| crystal | symmetry | system | expt. | method | result |
|---|---|---|---|---|---|
| Li2NiSi | F-43m | - | - | DFT-r2SCAN | modulus of elasticity in shear 58 GPa; modulus of elasticity in tension 144 GPa |
| rocksalt niobium carbide | Fm-3m | (100) slab, sites: 1 | - | RPA, on RPBE's structures | E$_{ads}$(F) from the RPA -1.01 eV |
| BaGe$_{3}$O$_{4}$ | P-62c | (21-31) slab | - | DFT-r2SCAN | E$_{surf}$ 0.58 J/m² |
| CuMg2GaS4 | Pmn21 | - | - | NEVPT2 | Co(II) ⁴T1(F) d–d band energy 0.833 eV; energy of the ⁴T_1(⁴P) absorption band of Co²⁺ 2.36 eV |
| LiCo$_{11}$Ga$_{24}$ | I4/mmm | - | - | DFT-r2SCAN | modulus of elasticity in shear 68 GPa; modulus of elasticity in tension 173 GPa |
| Ag8CrSn3Te4S8 | Fmm2 | (010) surface | - | r2SCAN+rVV10 | E$_{surf}$ 0.40 J/m² |
| CoScTe | F-43m | - | - | r2SCAN+rVV10 | crystal density 7.12 g/cm³; energy above the convex hull of competing phases 141 meV atom⁻¹; cohesive energy 4.67 eV per atom |
| L12 LaPb$_{3}$ | Pm-3m | - | - | DFT-r2SCAN | average vacancy-set energy 0.53 eV |
| BaAg$_{3}$Zn$_{2}$ | P6/mmm | (10-11) slab | - | r2SCAN+rVV10 | work function Φ 3.57 eV |
| silicon triboride (SiB$_{3}$) | Imma | - | - | r2SCAN+rVV10 | elongation of the equilibrium crystal habit 1.091; equilibrium crystal shape (ECS) flatness 1.01; fractional area of the dominant set of symmetry-equivalent faces on the Wulff polyhedron 23 %; surface energy weighted by Wulff facet area fractions 2.39 J/m²; formation energy of a 5 nm nanoparticle 0.148 eV per atom; sphericity of the equilibrium crystal shape 0.95 |
| ZnHfN2 | P3m1 | - | - | DFT-HSE06 | calculated smallest direct gap 3.69 eV; crystal density 9.33 g/cm³; energy above the convex hull of competing phases -45 meV atom⁻¹ |
| ErCu4Be | R3m | - | - | DFT-r2SCAN | crystal density 8.98 g/cm³; energy above the convex hull of competing phases 20 meV atom⁻¹; Fermi-level density of states 0.39 per eV per atom |
| Nb$_{3}$Te$_{2}$ | I4/mmm | (001) slab, slab: large | - | DFT-r2SCAN | energy of nitrogen adsorption with the regularized-restored SCAN (r²SCAN) functional 2.66 eV |
| ScHf$_{3}$ | P6$_{3}$/mmc | - | - | DFT-r2SCAN | modulus of elasticity in shear 61 GPa; modulus of elasticity in tension 150 GPa |
| magnesium ferrite (MgFe$_{2}$O$_{4}$) | P4$_{1}$22 | - | MgFe2O4 (alloy, Fd-3m): shear modulus = 80.1 GPa (ultrasonics at 300 MPa) | r2SCAN+U | modulus of elasticity in shear 83 GPa; modulus of elasticity in tension 217 GPa |
| Nb3Ni2 | I4/mmm | - | - | DFT-r2SCAN | magnetic moment 0.00 μB/atom |
| Ga$_{2}$BiSe | I4$_{1}$/amd | - | - | r2SCAN+rVV10 | magnetic moment 0.00 μB/atom |
| Ac$_{4}$Pt$_{3}$Te | P6$_{3}$/mmc | - | - | r2SCAN+rVV10 | crystal density 10.57 g/cm³; energy above the convex hull of competing phases -2 meV atom⁻¹; cohesive energy 5.87 eV per atom; Fermi-level density of states 0.19 per eV per atom |
| Sc5CO5 | C2/m | - | - | DFT-r2SCAN | calculated electronic band gap 0.00 eV |
| CaReN$_{3}$ | C2/c | - | - | DFT-r2SCAN | crystal density 5.76 g/cm³; energy above the convex hull of competing phases -49 meV atom⁻¹; cohesive energy 5.50 eV per atom |
| Cs$_{6}$Cr$_{2}$O$_{7}$ | P2$_{1}$/c | - | - | DFT-HSE06 | calculated electronic band gap 3.24 eV |
| ScIn$_{7}$N$_{8}$ | Cm | - | - | DFT-r2SCAN | modulus of elasticity in shear 54 GPa; modulus of elasticity in tension 144 GPa |
| TaMo$_{2}$O$_{6}$ | P4$_{2}$/mnm | spin polarisation off | - | DFT-HSE06 | volume per atom 11.3 Å^3/atom |
| Na$_{2}$Sc$_{3}$Te$_{6}$ | C2/m | (001) slab | - | r2SCAN+rVV10 | E$_{surf}$ 0.36 J/m² |